First-principles data

| compound | symmetry | system | method | result | experiment |
|---|---|---|---|---|---|
| BAs | I-4m2 | under -0.8% of biaxial strain in the (001) plane | DFT (PBE) | lattice constant a 3.381 Å; lattice constant c 4.834 Å | - |
| Cs$_{5}$AgS$_{3}$ | P$\bar{6}$2m, #189 | - | HSE06+D3(BJ) | calculated band gap 1.76 eV | - |
| Hf2NbTi2C5 | Imm2 | (010) surface, 8.9 Å film | MACE-MPA-0 (machine-learned potential) | surface energy 1.96 J/m2 | - |
| MgZnGeSiN4 | P1 | - | PET-MAD-S 1.6+D3(BJ) (machine-learned potential) | shear modulus (Hill average) 107.4 GPa; Young's modulus (Hill average) 269.2 GPa; highest zone-centre vibration of the computed cell 884.6 cm⁻¹; energy of mixing from Mg2GeSiN4 and Zn2GeSiN4 in the Pc structure -2.996 meV/atom | - |
| CdI2-type PtSe$_{2}$ | - | at a (0001) biaxial strain of -2% | PBE+D3(BJ) | lattice constant a 3.696 Å; lattice constant c 4.963 Å | unstrained PtSe2 (CdI2 type, P-3m1): a = 3.73, c = 5.07 Å (X-ray diffraction) |
| GeF$_{2}$ | P4$_{1}$2$_{1}$2, #92 | - | DFT (PBEsol) | formation energy -2.08 eV/atom | GeF2 (P212121): formation enthalpy -157.35 kcal/mol (298 K) |
| alpha-SnO | - | - | DFT-LDA | volume 16.9 Å³/atom | volume 18.13 Å³/atom (296 K, diffraction) |
| ZrTa$_{5}$Au$_{2}$ | P$\bar{4}$m2, #115 | - | DFT (PBEsol) | density 16.23 g/cm³; mean distance to the nearest neighbour 2.681 Å; lattice constant a 5.218 Å; lattice constant c 5.223 Å; mean distance from Zr to its 14 nearest neighbours 3.043 Å; mean distance from Ta to its 14 nearest neighbours 3.032 Å | - |
| InAl3AsBi3 | Cm | (010) surface, 11.1 Å film | PET-OMAD-S (machine-learned potential) | surface energy 0.37 J/m2 | - |
| MgZnTe$_{2}$ | Pmn2$_{1}$, #31 | neutral Zn-on-Te antisite (next to 3 Mg and 1 Zn), 32-atom supercell | DFT (PBE) | mean outward shift of the defect site's first shell of neighbours 0.191 Å; largest shift of a host atom 1.212 Å | - |
| Al$_{4}$SiO$_{8}$ | C2/m, #12 | N on the O site (next to 4 Al), 6.25% N doping | DFT (PBE) | calculated widest gap near the Fermi level 3.671 eV; calculated gap between filled and empty levels 0.549 eV | undoped Al4SiO8 (mullite, Pbam): band gap 7.7 eV (single crystal, electron energy loss) |
| ZrMoS$_{3}$Te | P3m1, #156 | I on the S site (site 3 of 6), 5.56% I doping | PBE+D3(BJ) | lattice constant a 3.445 Å; lattice constant c 24.87 Å; mean distance from the doped site to its 3 nearest neighbours 2.787 Å; change in volume per atom 2.033 % | - |